{"formula": "B6Ni21Sb2", "sg": "Fm-3m", "xc": "r²SCAN", "bulk modulus [GPa]": 234}
{"formula": "BiLi2O6Sb", "sg": "P2/c", "xc": "r²SCAN", "shear modulus [GPa]": 55, "Young's modulus [GPa]": 140}
{"formula": "O5TiTl2", "sg": "Pnma", "xc": "r²SCAN+rVV10", "bulk modulus [GPa]": 163}
{"formula": "CaNi", "sg": "R-3m", "case": "interstitial H", "xc": "r²SCAN", "change of the cell's net moment with one H atom added [μB]": -0.27}
{"formula": "La2MnO6Ti", "sg": "P21/c", "xc": "r²SCAN+U", "density [g/cm³]": 6.19, "energy above competing phases [meV/atom]": -24}
{"formula": "Al3Sc2W", "sg": "P4/mmm", "case": "(111) facet", "xc": "r²SCAN", "surface energy [J/m²]": 1.5}
{"formula": "Cu3MnS4", "sg": "P-43m", "xc": "r²SCAN", "remark": "the magnetic order is undecided", "largest atomic moment [μB]": 2.30, "magnetisation [T]": 0.00, "lead of parallel spins over the best other order [meV per magnetic atom]": -4}
{"formula": "Fe2GeAs", "sg": "P21/c", "xc": "r²SCAN", "formation energy [eV per atom]": 0.0}
{"formula": "Pd3Ta", "sg": "P63/mmc", "case": "(10-10) facet", "xc": "LDA", "work function [eV]": 5.1}
{"formula": "Pt33Te31", "sg": "R3m", "xc": "r²SCAN+rVV10", "bulk modulus [GPa]": 74}
{"formula": "KHgF3", "sg": "R3c", "xc": "r²SCAN", "volume [Å³ per atom]": 17, "lab value": "KHgF3 (Cmmm): volume 17.15 Å³/atom (diffraction)"}
{"formula": "DyRuSi2", "sg": "Pbcm", "xc": "r²SCAN", "bulk modulus [GPa]": 143}
{"formula": "In2STe", "sg": "R3m", "xc": "optB86b-vdW", "formation energy [eV per atom]": -0.4}
{"formula": "ullmannite-type BiIrS", "xc": "r²SCAN+rVV10", "bulk modulus [GPa]": 144}
{"formula": "Ca3Pb13Pd4", "sg": "P42/mmc", "xc": "r²SCAN", "theoretical band gap [eV]": 0.0}
{"formula": "GaNi3Y2", "sg": "P63/mmc", "xc": "r²SCAN", "density [g/cm³]": 7.33, "energy above competing phases [meV/atom]": 34, "cohesive energy [eV/atom]": 4.66, "states at Fermi level [per eV per atom]": 0.69}